Simulation summary

When the (101) surface of CdIn2Se4 (space group I-42m) (15.5 Å film) is calculated with DFT-PBE, the calculated Eg^dir is 0.903 eV. In experiments on bulk CdIn2Se4 (β), the smallest direct gap is 1.49 eV (300 K, absorption). We ran DFT-PBEsol on cubic rhenium trioxide (remark: doubtful) and found that its electronic density of states near the Fermi level (within about 0.4 eV) is 0.251 states/eV per atom. We ran DFT (r2SCAN) on LaMnCoGe (space group R3m) and found that its calculated E_gap is 0.0 eV. When a (0001) film of Fe₃Ni₂ (about 8 Å thick ({111} on the underlying cubic axes), with Mo for the outermost Fe) is calculated with DFT-PBE (remark: doubtful), the electronic density of states near the Fermi level (within about 0.2 eV) is 1.139 states/eV per atom, the spin polarization ratio near the Fermi energy is -16.41 % and the maximum spin magnetic moment on a single atom is 2.444 μ_B. When Si₂CGe (space group R3m) is calculated with DFT-PBEsol, the electronic density of states near the Fermi level (within about 0.2 eV) is 0.228 states/eV per atom and the average band velocity magnitude at EF is 7.875 10⁵ m/s. We ran DFT-PBEsol on the (11-20) face of Ni₂AuInBi (space group P3m1) (6.5 Å film) and found that its work function is 4.5 eV. When arsenic triselenide (As₂Se₃) (space group R-3m) is calculated with PBE+D3(BJ), the volume per atom is 22 A^3/atom. Experiment gives As2Se3 (P21/c) a volume of 25.62 Å³/atom (diffraction). When Li₂Sc₂TeSe₃ (space group R3m) is calculated with PET-OMat-S+D3(BJ) (machine-learned potential) (remark: doubtful: the cell and its end members may not have kept one structure), the energy of mixing ΔE_mix (reference states: LiScTe₂ and LiScSe₂, both in space group R3m) is 6.523 meV/atom. We ran SCAN on a sheet of SbVC₂ (space group R3m) (3 layers) (remark: doubtful) and found that its EA is 5.7 eV. We ran DFT-PBE on a neutral gallium-on-copper antisite defect in BaCuGaP₂ (space group I-4m2) (25-atom cell) (remark: doubtful) and found that its electronic density of states near the Fermi level (within about 0.4 eV) is 0.205 states/eV per atom. When the (11-20) face of HfTaC₂ (space group R-3m) (7.9 Å film) is calculated with DFT (LDA), the average nearest-neighbour interatomic distance is 2.150 Å, the geometric slab thickness excluding atomic radii is 6.273 Å and the minimum interatomic distance is 2.063 Å. When the (010) surface of SrCl2 (space group Pnnm) (6.6 Å film) is calculated with r2SCAN+D3(BJ) (remark: doubtful: it includes the strain energy of another functional's geometry), the surface energy is 0.4 J/m^2. When chromium(II) selenide (CrSe) (space group P6₃/mmc) is calculated with DFT-PBEsol (remark: not the ground state), the electronic density of states near the Fermi level (within about 0.4 eV) is 0.709 states/eV per atom, the spin polarization ratio near the Fermi energy is 31.70 % and the maximum spin magnetic moment on a single atom is 3.081 μ_B. As measured, it has an ordered moment of 2.9 μB (powder, for Cr, in the basal plane, neutron diffraction). We ran DFT-PBE on the (10-10) face of K₃BrI₂ (space group P-3m1) (12.9 Å film) and found that its average nearest-neighbour interatomic distance is 3.329 Å, its geometric slab thickness excluding atomic radii is 11.57 Å and its minimum interatomic distance is 3.103 Å. When wurtzite ZnTe (space group P63mc) is calculated with HSE06@PBE, the calculated E_gap is 2.4 eV. When ZnTe (P63mc) is measured, the band gap is 2.3 eV (nanostructure, micro-photoluminescence of single nanowires at room temperature). When a neutral vacant arsenic site in EuCuAs (space group P6₃/mmc) (24-atom cell) is calculated with DFT (LDA), the mean outward displacement of first-shell atoms from the defect site is -0.013 Å and the maximum displacement of a host atom from its unrelaxed position is 0.030 Å. We ran DFT-PBE on the (11-20) face of ZrSiC₂ (space group P6₃mc) (4.9 Å film) (remark: doubtful: it includes the strain energy of another functional's geometry) and found that its surface energy is 1.5 J/m^2. We ran DFT-PBE on BiRuO3 (space group R3c) (remark: doubtful) and found that its electronic density of states near the Fermi level (within about 0.4 eV) is 0.569 states/eV per atom. We ran DFT-PBEsol on BaSrTi2O6 (space group Cm) and found that its length of lattice vector a is 5.578 Å, its unit-cell parameter b is 5.569 Å and its lattice parameter c is 7.875 Å. When Zr₄CN₃ (space group Cmmm) is calculated with PET-OMAD-S (machine-learned potential), the E_f is -1.8 eV atom⁻¹. We ran PW91 on the (110) face of rock-salt titanium nitride (9.0 Å film) and found that its electronic density of states near the Fermi level (within about 0.2 eV) is 0.406 states/eV per atom. When the (001) face of rock-salt zirconium nitride (space group Fm-3m) (13.8 Å film) is calculated with DFT (LDA) (remark: doubtful: it includes the strain energy of another functional's geometry), the surface energy is 1.8 J/m^2. When Al substituting for Ga in wurtzite GaAs (space group P63mc) (1 in 24) is calculated with r2SCAN+rVV10, the calculated largest eigenvalue gap in the neighborhood of the Fermi level is 1.038 eV and the calculated energy gap between occupied and unoccupied states is 1.038 eV. Experiment gives undoped GaAs (phase not stated) a band gap of 1.42 eV (crystalline material). We ran HSE06@PBE on the (010) face of InGaN₂ (space group Pmc2₁) (11.7 Å film) and found that its valence band maximum below the vacuum level is 5.9 eV. We ran DFT (LDA) on the (010) face of AlGaAs₂ (space group Cm) (6.0 Å film) and found that its valence band maximum below the vacuum level is 5.6 eV. When the (11-20) surface of HfWN2 (space group P-6m2) (4.4 Å film) is calculated with DFT-PBE, the surface energy is 2.5 J/m^2. We ran DFT-PBE on the (110) face of zinc-blende cadmium telluride (20.6 Å film) and found that its valence band maximum below the vacuum level is 5.2 eV. Experimentally, it has an ionisation energy of 5.78 eV ((110) face, photothreshold). We ran DFT (r2SCAN) on a (010) film of Ga₂AlP₃ (about 12 Å thick ({110} on the underlying cubic axes), with As for the outermost P) and found that its EA is 4.2 eV. We ran MACE-MPA-0 (machine-learned potential) on a neutral vacant aluminum site in spinel zinc thioaluminate (28-atom cell, from the pure elements) and found that its formation energy E_f is 6.1 eV. We ran DFT (LDA) on the (110) surface of Ti2HgSn (space group Pmmm) (4.8 Å film) and found that its electronic density of states near the Fermi level (within about 0.2 eV) is 1.281 states/eV per atom. When CsCl-type LiHg (space group Pm-3m) is calculated with DFT (LDA), the electronic density of states near the Fermi level (within about 0.2 eV) is 0.283 states/eV per atom and the average band velocity magnitude at EF is 12.58 10⁵ m/s. When copper incorporated on the lithium sublattice in LiAg₂ (space group P-3m1) (1 in 9) is calculated with PBE+D4, the electronic density of states near the Fermi level (within about 0.4 eV) is 0.277 states/eV per atom.